Simulation summary

trigonal indium scandium aluminum arsenide In2ScAlAs4 [P3m1, No. 156]
functional: PET-OMat-S (machine-learned potential)
atomic volume: 27.9 A^3/atom

15R-SiC [R3m, No. 160]
functional: PET-OMAD-S (machine-learned potential)
atomic volume: 10.4 A^3/atom
experimental value: SiC (P3m1): volume = 10.34 Å³/atom (diffraction)

Cd2ZnTe3 [Cm], +1% uniaxial strain along [001]
functional: DFT-PBE
atomic volume: 34.1 A^3/atom

tetrataenite (FeNi)
functional: DFT-PBEsol
atomic volume: 10.8 A^3/atom
experimental value: volume = 11.49 Å³/atom (diffraction)

cubic intermetallic AlNb3 [Fm-3m, No. 225]
functional: DFT (LDA)
atomic volume: 16.7 A^3/atom

tetragonal Na2Zn2CS [P4mm, No. 99]
functional: SevenNet-l3i5 (machine-learned potential)
atomic volume: 17.7 A^3/atom

monoclinic cadmium mercury telluride Cd5Hg3Te8 [Pm, No. 6]
functional: Stillinger-Weber (force field)
atomic volume: 33.9 A^3/atom

cubic Ni [Fm-3m, No. 225], biaxial ε∥ = -0.5%, (111) plane
functional: MACE-MPA-0 (machine-learned potential)
atomic volume: 10.8 A^3/atom
experimental value: unstrained Ni (Fm-3m): volume = 10.94 Å³/atom (diffraction)

trigonal cobalt zinc oxide CoZn5O6 [P3m1, No. 156], biaxial ε∥ = +1%, (0001) plane
functional: DFT-PBEsol
atomic volume: 11.9 A^3/atom

α-LiBO2, under uniaxial strain of -0.75% in the [001] direction
functional: SevenNet-l3i5 (machine-learned potential)
atomic volume: 9.9 A^3/atom
experimental value: unstrained LiBO2 (P21/c): volume = 9.26 Å³/atom (diffraction)

orthorhombic cadmium mercury fluoride Cd2HgF6 [Immm, No. 71]
functional: SevenNet-l3i5 (machine-learned potential)
atomic volume: 14.2 A^3/atom

TaW3S2Se6 [Pm], -0.75% uniaxial strain along [001]
functional: GFN1-xTB (tight binding)
atomic volume: 17.9 A^3/atom

trigonal vanadium tungsten molybdenum carbide VW2Mo3C6 [P3m1, No. 156]
functional: MACE-MPA-0 (machine-learned potential)
atomic volume: 10.1 A^3/atom

monoclinic intermetallic Fe3PdNi2 [C2/m, No. 12], biaxial ε∥ = +2%, (001) plane
functional: DFT-PBEsol
atomic volume: 11.9 A^3/atom

hexagonal intermetallic LuY [P-6m2, No. 187]
functional: MACE-MPA-0 (machine-learned potential)
atomic volume: 30.6 A^3/atom

orthorhombic Cs2TeSe2 [Cmc21, No. 36], under uniaxial strain of +1.6% in the [010] direction
functional: PET-OMAD-S (machine-learned potential)
atomic volume: 36.6 A^3/atom

orthorhombic molybdenum tungsten sulfide Mo3WS8 [Imm2, No. 44], biaxial ε∥ = +1%, (010) plane
functional: GFN1-xTB (tight binding)
remark: doubtful: it relaxed to a cell whose proportions differ from the given one's by over 8%
atomic volume: 17.9 A^3/atom

LaMn3F15 [R3m]
functional: PBE+U
atomic volume: 14.2 A^3/atom

trigonal Sn2HfS5Se [P3m1, No. 156]
functional: rev-vdW-DF2
atomic volume: 23.3 A^3/atom

anti-ReO3 Cu3N, under uniaxial strain of -1.2% in the [001] direction
functional: PET-MAD-S 1.6 (machine-learned potential)
atomic volume: 13.3 A^3/atom
experimental value: unstrained Cu3N (Pm-3m): volume = 13.87 Å³/atom (diffraction)

monoclinic Na2Cu2TeO6 [C2/m, No. 12], under uniaxial strain of +1% in the [001] direction
functional: DFT-PBEsol
atomic volume: 12.5 A^3/atom
experimental value: unstrained Na2Cu2TeO6 (C2/m): volume = 12.23 Å³/atom (200 K, diffraction)

orthorhombic intermetallic Ni2AgCuIn2 [Amm2, No. 38]
functional: DFT-PBE
atomic volume: 18.2 A^3/atom

rhombohedral WSSe [R3m, No. 160], under 1 GPa pressure
functional: PBE+D3(BJ)
atomic volume: 18.2 A^3/atom

rock salt NaBr [Fm-3m, No. 225], under 1.5 GPa pressure
functional: DFT (r2SCAN)
atomic volume: 24.6 A^3/atom
experimental value: NaBr (Fm-3m) at ambient pressure: volume = 26.64 Å³/atom (diffraction)

tetragonal magnesium zinc oxide MgZnO2 [P-4m2, No. 115]
functional: DFT-PBE
atomic volume: 12.2 A^3/atom

orthorhombic lanthanum aluminum oxide LaAlO3 [Imma, No. 74], under 2 GPa pressure
functional: PET-OMAD-S (machine-learned potential)
atomic volume: 10.9 A^3/atom
experimental value: LaAlO3 (Pm-3m) at ambient pressure: volume = 11.08 Å³/atom (diffraction)

monoclinic silver copper iodide AgCu5I6 [Pm, No. 6], under uniaxial strain of -0.75% in the [010] direction
functional: DFT-PBE
atomic volume: 29.2 A^3/atom

Ni3Al [Fm-3m], at 3 GPa
functional: MACE-MPA-0 (machine-learned potential)
atomic volume: 11.2 A^3/atom

orthorhombic lithium titanium oxide Li4TiO4 [Cmcm, No. 63], under uniaxial strain of +0.5% in the [001] direction
functional: PET-OMat-S+D3(BJ) (machine-learned potential)
atomic volume: 9.7 A^3/atom

rhombohedral Ga2CS [R-3m, No. 166]
functional: DFT-PBEsol
atomic volume: 13.0 A^3/atom

monoclinic gallium aluminum tin oxide Ga2Al2SnO8 [C2/m, No. 12], biaxial ε∥ = +1%, (001) plane
functional: SevenNet-0 (machine-learned potential)
atomic volume: 11.5 A^3/atom

alpha-quartz SiO2, biaxial ε∥ = +1.6%, (0001) plane
functional: DFT (LDA)
atomic volume: 12.5 A^3/atom
experimental value: unstrained SiO2 (P3221): volume = 13.03 Å³/atom (diffraction)